First-principles data

* fluorite-type SnO2 (space group Fm-3m): HSE volume 10.7 Å^3/atom [experiment: SnO2 (P42/mnm): volume = 11.91 Å³/atom (diffraction)]
* Na2MgSe2 (space group Pbcn): r²SCAN+rVV10 volume 25.4 Å^3/atom
* K₂HgTe₂ (space group Ibam): r²SCAN volume 38.8 Å^3/atom
* Mn₅F₁₂ (space group P312): r²SCAN+U volume 12.7 Å^3/atom
* Ag₂CuSbS₃ (space group Cc): r²SCAN+rVV10 volume 20.9 Å^3/atom
* NaLiBa2H6 (space group Pmmn): r²SCAN volume 17.3 Å^3/atom
* Y₂Rh₃PtSi₄ (space group P4mm): r²SCAN volume 16.6 Å^3/atom
* Li2MnO2 (space group C2): r²SCAN+rVV10 volume 9.9 Å^3/atom [experiment: Li2MnO2 (P-3m1): volume = 9.38 Å³/atom (diffraction)]
* CsLaCdTe₃ (space group Cmcm): GGA-PBE volume 41.9 Å^3/atom [experiment: volume = 39.28 Å³/atom (293 K, diffraction)]
* Li₃FeN₂ (space group Ibam): r²SCAN volume 9.2 Å^3/atom
* layered LiCrO2 (space group R-3m): r²SCANh volume 8.6 Å^3/atom [experiment: volume = 8.76 Å³/atom (diffraction)]
* BaV(PO₄)₂ (space group C2/m): r²SCAN+U volume 13.6 Å^3/atom
* CrSb₃ (space group Im-3): r²SCAN+rVV10 volume 26.7 Å^3/atom
* Cr₃P₃N₈ (space group R-3m): GGA-PBE volume 8.7 Å^3/atom
* Ag₂HgBr₄ (space group I-4): r²SCAN+rVV10 volume 30.1 Å^3/atom
* LiLaS2 (space group I-4m2): HSE volume 21.9 Å^3/atom